Calculated properties

## ordered Si0.5Ge2.5N4 (Cc, monoclinic), C substituting for N (site 6 of 8), 1 of 16 replaced
HSE06@PBE results
calculated energy separation between the highest filled and lowest empty states: 2.578 eV
net spin magnetization integrated over the cell: 1 μB
maximum local spin moment: 0.252 μB

## AlOCl (Pmmn), N substituting for O, 1 in 8
PBE+D3 results
calculated largest energy gap near the Fermi level: 4.795 eV
calculated energy separation between the highest filled and lowest empty states: 0.831 eV

## Sn3HfSi2Ge2O16 (Pmm2, orthorhombic)
GGA-PBE results
mean Hf–neighbor distance (6 nearest neighbors): 2.071 angstrom

## Ga3Al2As5 (R3m), Sn substituting for As (site 2 of 5), 20% Sn
GGA-PBE results
calculated energy separation between the highest filled and lowest empty states: 0.000 eV

## InSc2N3 (P-3m1, trigonal), Sn substituting for In, 1 of 8 replaced
AM05 results
remark: doubtful: it includes the strain energy of another functional's geometry
substitutional energy: 0.08 eV

## SnGe3Si8 (P1, triclinic)
GGA-PBEsol results
density ρ: 3.585 g/cm3
nearest-neighbor distance averaged over all atoms: 2.377 angstrom
a-axis length: 6.822 angstrom
lattice parameter b: 6.828 angstrom
unit-cell parameter c: 6.831 angstrom
mean Ge–neighbor distance (4 nearest neighbors): 2.436 angstrom

## Sn3S5Se (P3m1, trigonal), P substituting for S (site 1 of 5), 1 of 20 replaced
PBE+D3(BJ) results
a-axis length: 3.683 angstrom
unit-cell parameter c: 17.74 angstrom
mean dopant–neighbour distance over the 3 closest atoms: 2.586 angstrom
relative change in volume per atom: -0.033 %

## MgZnO2 (P3m1), neutral Zn-on-Mg antisite, under -1.5% of biaxial strain in the (0001) plane, 36-atom cell
GGA-PBEsol results
calculated largest energy gap near the Fermi level: 1.606 eV
calculated energy separation between the highest filled and lowest empty states: 1.606 eV
experiment: MgZnO2 (alloy, P63mc): band gap 4.5 eV (film)

## Zn2CdS3 (R3, rhombohedral)
GGA-PBE results
calculated largest energy gap near the Fermi level: 1.568 eV
calculated energy separation between the highest filled and lowest empty states: 1.568 eV

## ordered Ge0.2Si0.8 (Cm, monoclinic), neutral Si vacancy (site 7 of 8), supercell of 30 atoms
GGA-PBE results
average outward relaxation of the first-neighbor shell around the defect: -0.200 angstrom
largest displacement magnitude among host-lattice atoms: 0.337 angstrom

## AlFe (Pm-3m, cubic)
r2SCAN meta-GGA results
electronic DOS in a window of about ±0.2 eV centered on the Fermi energy: 1.408 states/eV per atom
⟨v_F⟩: 2.875 10⁵ m/s
spin polarization P close to the Fermi level: -72.72 %
maximum local spin moment: 2.086 μB
experiment: ordered moment 0 μB (for Fe)

## PtGe2, (010) film, about 12 Å thick
GGA-PBEsol results
a-axis length: 2.920 angstrom
lattice parameter b: 5.780 angstrom
nearest-neighbor distance averaged over all atoms: 2.476 angstrom
thickness between the outermost atoms: 10.68 angstrom

## ordered Hf0.5Zr0.5O2 (Pc, monoclinic), (010) slab, 15.1 Å slab
GGA-PBEsol results
E_surf: 1.89 J/m²

## Bi2Sb4Te9 (C2/m, monoclinic), sheet, layer number N = 1
PET-OMAD-S+D3(BJ) (machine-learned potential) results
energy of cleavage: 0.76 J/m²

## HgPBr (Cm, monoclinic), sheet, layer number N = 1
PET-OMat-S (machine-learned potential) results
remark: doubtful: it includes the strain energy of another functional's geometry
E_form: -0.04 eV atom⁻¹

## TaHfSi2 (P4/mmm, tetragonal), neutral Si vacancy (next to 4 Hf and 2 Ta), supercell of 32 atoms
r2SCAN meta-GGA results
average outward relaxation of the first-neighbor shell around the defect: 0.048 angstrom
largest displacement magnitude among host-lattice atoms: 0.145 angstrom